Computed values

F3 Mg1 N3 Pt3 [Pm], -1% biaxial strain in the (001) plane | PBE | cell length a 6.270 Å | lattice parameter b 2.990 Å | c-axis length 7.709 Å | D_calc 8.566 g/cm3 | mean nearest-neighbour distance 1.919 Å | shortest Pt nearest-neighbour distance 1.811 Å
Hf3 S3 Se7 Zr2 [P3m1] | r2SCAN+D3(BJ) | cell length a 3.728 Å | c-axis length 30.49 Å | D_calc 6.186 g/cm3 | mean nearest-neighbour distance 2.634 Å | shortest Hf nearest-neighbour distance 2.549 Å | d_max from Hf to its first coordination shell 2.675 Å
HfTi2Ta3N6 [Pmm2] | PBE | cell length a 3.104 Å | lattice parameter b 4.378 Å | c-axis length 9.349 Å | D_calc 11.78 g/cm3 | mean nearest-neighbour distance 2.174 Å | shortest Ti nearest-neighbour distance 2.137 Å
In1 N4 Sc3 [P4/mmm] | PBEsol | cell length a 3.187 Å | c-axis length 9.077 Å | D_calc 5.506 g/cm3 | mean nearest-neighbour distance 2.221 Å
Cd1 S4 Se1 Zn4 [R3m] | PBE | cell length a 3.936 Å | c-axis length 49.01 Å | D_calc 4.404 g/cm3 | mean nearest-neighbour distance 2.395 Å | shortest Zn nearest-neighbour distance 2.357 Å | d_max from Zn to its first coordination shell 2.472 Å
Sc4InAlN6 [C2/m], +1% uniaxial strain along [001] | PBE | cell length a 16.33 Å | lattice parameter b 3.176 Å | c-axis length 5.576 Å | D_calc 4.955 g/cm3 | mean nearest-neighbour distance 2.201 Å | shortest Sc nearest-neighbour distance 2.182 Å
HfTiO4 [Pmmm], +2% biaxial strain in the (001) plane | r2SCAN | cell length a 3.160 Å | lattice parameter b 6.782 Å | c-axis length 6.635 Å | D_calc 6.781 g/cm3 | mean nearest-neighbour distance 2.025 Å | shortest Ti nearest-neighbour distance 2.013 Å [expt.: unstrained HfTiO4 (Pbcn): density = 7.21 g/cm³]
As1 B3 Ga3 N5 [Cm], +2.4% uniaxial strain along [100] | PBEsol | cell length a 13.38 Å | lattice parameter b 2.973 Å | c-axis length 7.003 Å | D_calc 4.761 g/cm3 | mean nearest-neighbour distance 1.645 Å | shortest N nearest-neighbour distance 1.382 Å
Co1 Cu2 Ni1 [Pmm2] | PBE | cell length a 2.515 Å | lattice parameter b 3.553 Å | c-axis length 10.17 Å | D_calc 8.941 g/cm3 | mean nearest-neighbour distance 2.484 Å | shortest Cu nearest-neighbour distance 2.503 Å
Al2 As3 In4 N3 [Pmm2], -3% biaxial strain in the (001) plane | PBEsol | cell length a 3.517 Å | lattice parameter b 3.798 Å | c-axis length 16.86 Å | D_calc 5.752 g/cm3 | mean nearest-neighbour distance 2.213 Å | shortest As nearest-neighbour distance 2.414 Å
ZrCl4 [P2/c], +2.4% uniaxial strain along [100] | PBE+D3(BJ) | cell length a 6.477 Å | lattice parameter b 7.354 Å | c-axis length 6.226 Å | D_calc 2.780 g/cm3 | mean nearest-neighbour distance 2.397 Å | shortest Zr nearest-neighbour distance 2.326 Å [expt.: ZrCl4 (P2/c): a = 6.361, b = 7.407, c = 6.256 Å (X-ray diffraction, on the paper's own axes); unstrained ZrCl4 (P2/c): density = 2.8 g/cm³ (specific gravity)]
C5 Mo1 Si4 [P3m1] | PBEsol | cell length a 3.087 Å | c-axis length 13.09 Å | D_calc 4.124 g/cm3 | mean nearest-neighbour distance 1.898 Å | shortest Mo nearest-neighbour distance 2.007 Å | d_max from Mo to its first coordination shell 2.100 Å
TiNbO4 [Pca21], -3.6% biaxial strain in the (100) plane | PBE | cell length a 9.821 Å | lattice parameter b 5.136 Å | c-axis length 5.423 Å | D_calc 4.972 g/cm3 | mean nearest-neighbour distance 1.936 Å | shortest Ti nearest-neighbour distance 1.910 Å
CdZnV2O7 [C2], +2.25% biaxial strain in the (001) plane | LDA | cell length a 6.721 Å | lattice parameter b 8.814 Å | c-axis length 4.824 Å | D_calc 4.683 g/cm3 | mean nearest-neighbour distance 1.775 Å | shortest Zn nearest-neighbour distance 2.050 Å
C2 Si1 Ti3 [P63/mmc] | r2SCAN | cell length a 3.071 Å | c-axis length 17.69 Å | D_calc 4.499 g/cm3 | mean nearest-neighbour distance 2.208 Å | shortest C nearest-neighbour distance 2.091 Å | d_max from C to its first coordination shell 2.188 Å [expt.: a = 3.058, c = 17.623 Å (diffraction), density = 4.51 g/cm³ (ceramic, bulk density, near fully dense, minor TiC and TiSi2, immersion)]
Al4 As2 P1 Sb1 [Pmm2], +0.8% uniaxial strain along [100] | PBEsol | cell length a 4.097 Å | lattice parameter b 8.148 Å | c-axis length 5.699 Å | D_calc 3.583 g/cm3 | mean nearest-neighbour distance 2.446 Å | shortest Sb nearest-neighbour distance 2.614 Å